Computed values

| Crystal | Symmetry | System | Functional | Remark | Result | observed |
|---|---|---|---|---|---|---|
| rhombohedral FeNi$_2$GeO$_6$ | R3, #146 | neutral point defect V$_\text{Ge}$, 40-atom cell, from the pure elements | DFT-PBEsol | doubtful | formation energy 3.92 eV | - |
| monoclinic ordered ScZrSe$_{1.5}$S$_{1.5}$ | Pm, #6 | - | DFT (r2SCAN) | - | volume 23.2 Å³ per atom | - |
| tetragonal Hf$_2$MoPt | P4/mmm, #123 | neutral point defect O$_\text{i}$, 32-atom cell, from the pure elements | DFT (r2SCAN) | doubtful | formation energy -1.68 eV | - |
| monoclinic Sc$_8$As$_3$Se$_4$ | C2/m, #12 | point defect Sn$_\text{As}$ (site 2 of 2), 1 in 6 | mBEEF | - | density of states within about 0.4 eV of the Fermi level 0.464 states/eV per atom | - |
| cubic Sc$_4$Ru$_7$Ge$_6$ | Im$\bar{3}$m, #229 | point defect Mn$_\text{Ru}$ (6-fold site), 1 in 14 | DFT-PBEsol | - | density of states within about 0.4 eV of the Fermi level 0.743 states/eV per atom; spin polarisation near the Fermi level -5.59 %; largest spin moment on one atom 2.325 μB | - |
| tetragonal ordered Mg$_{2.5}$Zn$_{0.5}$Ga$_2$ | P4/mmm, #123 | neutral point defect V$_\text{Ga}$ (site 2 of 2), 40-atom cell | DFT-PBEsol | - | density of states within about 0.4 eV of the Fermi level 0.373 states/eV per atom | - |
| monoclinic Ca$_2$Al$_3$Si$_4$ | P2$_1$, #4 | point defect La$_\text{Ca}$ (site 1 of 2), 1 in 8 | DFT-PBEsol | - | substitution energy -0.63 eV | - |
| orthorhombic NiS$_2$ | Pnnm, #58 | - | SOGGA | - | density of states within about 0.2 eV of the Fermi level 0.755 states/eV per atom | - |
| rhombohedral Zr$_2$AlC | R$\bar{3}$m, #166 | neutral point defect V$_\text{Zr}$, 28-atom cell | TM | - | density of states within about 0.4 eV of the Fermi level 0.506 states/eV per atom | - |
| cubic K$_2$Pt | Fm$\bar{3}$m, #225 | point defect Sr$_\text{K}$, 1 in 16 | DFT-PBEsol | - | substitution energy -1.01 eV | - |
| MnGaAl | P42/mmc | neutral H interstitial, 24-atom cell, from the pure elements | TM | doubtful: it includes the strain energy of another functional's geometry | formation energy 0.13 eV | - |
| HfMoSn3Se10 | Cm | sheet, 2 layers | r2SCAN+rVV10+SOC | - | work function 5.68 eV | - |
| monoclinic RbMgMnCl$_6$(100) surface | C2, #5 | 9.8 Å film | DFT-PBEsol | - | largest spin moment on one atom 3.562 μB | - |
| monoclinic ordered FrNa$_{0.5}$Li$_{1.5}$P | Pm, #6 | - | DFT-PBEsol | - | shear modulus (Hill average) 9.69 GPa; Young's modulus (Hill average) 24.66 GPa; highest zone-centre vibration of the computed cell 431.9 cm⁻¹; energy of mixing from FrNa2P and FrLi2P in the Pmmn structure 28.86 meV/atom; Poisson's ratio (Hill average) 0.272; longitudinal speed of sound in a polycrystal 2.685 km/s | - |
| orthorhombic Ba$_3$SiCl$_2$ | Immm, #71 | point defect Se$_\text{Cl}$, 1 in 10 | PBEsol+D3 | doubtful: it includes the strain energy of another functional's geometry | substitution energy 0.47 eV | - |
| Pd6Ag2B | Fm-3m | neutral Ag vacancy, 36-atom cell, from the pure elements | LAK | doubtful: it includes the strain energy of another functional's geometry | formation energy 0.88 eV | - |
| monoclinic CaWO$_4$(010) surface | P2/c, #13 | 17.3 Å film | MGGAC | - | electron affinity 3.21 eV | - |
| Ta2N | P-31m | - | PET-MAD-S 1.6 (machine-learned potential) | - | formation energy -1.05 eV per atom | formation enthalpy = -270.7 kJ/mol (298.15 K, combustion bomb calorimetry) |
| tetragonal Cu$_5$NiSb$_2$ | I4/mmm, #139 | - | DFT-PBEsol | - | volume 13.8 Å³ per atom | - |
| B2 RuAl | Pm-3m | Li substituting for Al, 1 in 16 | MS-B86bl | doubtful: it includes the strain energy of another functional's geometry | substitution energy 2.80 eV | - |
| CaIrO4 | P21/c | Ru substituting for Ir, 1 in 4 | r2SCAN+D3(BJ)-ATM | doubtful: it includes the strain energy of another functional's geometry | substitution energy -0.72 eV | - |
| tetragonal Ba$_3$VO$_5$ | I4/mcm, #140 | point defect La$_\text{Ba}$ (10-fold site), 1 in 12 | DFT (r2SCAN) | - | lattice constant a 7.229 Å; lattice constant c 11.89 Å; mean distance from the doped site to its 10 nearest neighbours 2.924 Å; change in volume per atom -1.039 % | - |
| BaSr2Pd2 | Cmc21 | - | DFT (r2SCAN) | - | lattice constant a 4.543 Å; lattice constant b 23.69 Å; lattice constant c 6.408 Å; density 5.061 g/cm³; mean distance to the nearest neighbour 3.042 Å; shortest distance between two atoms 2.883 Å | - |
| ThIr2Ge2 | Cmme | Sn substituting for Ge (5-fold site), 1 in 12 | hybrid DFT (HSE06) | - | substitution energy 0.92 eV | - |
| BaNiO2 | Cmcm, no. 63 | substitutional rhodium impurity at the nickel site (Rh_Ni), 1 in 8 | DFT-PBEsol | doubtful | net spin moment of the cell 0.333 μB; largest spin moment on one atom 0.063 μB | - |
| TaMnTe$_2$ | - | 2D sheet | DFT (r2SCAN) | doubtful | work function 4.48 eV | - |
| trigonal NbSnS$_2$Se$_2$ | P$\bar{3}$m1, #164 | - | r2SCAN-L | - | density of states within about 0.4 eV of the Fermi level 0.321 states/eV per atom | - |
| monoclinic Mg$_2$GaGe(010) surface | P2$_1$/m, #11 | 6.0 Å film | DFT (r2SCAN) | - | work function 4.11 eV | - |
| MnFe | P-6m2 | (11-20) surface, 7.3 Å film | DFT-PBEsol | doubtful | work function 4.07 eV | - |
| BaMg2 | P63/mmc | - | DFT (r2SCAN) | - | density of states within about 0.4 eV of the Fermi level 0.792 states/eV per atom | - |
| monoclinic Sc$_3$Co$_2$Si$_4$(010) surface | C2/m, #12 | 5.8 Å film | DFT (r2SCAN) | - | density of states within about 0.2 eV of the Fermi level 0.748 states/eV per atom | - |
| monoclinic ordered Zr$_{0.5}$Ti$_{0.5}$Sb(100) surface | P2$_1$, #4 | 11.0 Å film | DFT-PBEsol | - | calculated band gap 0.00 eV | - |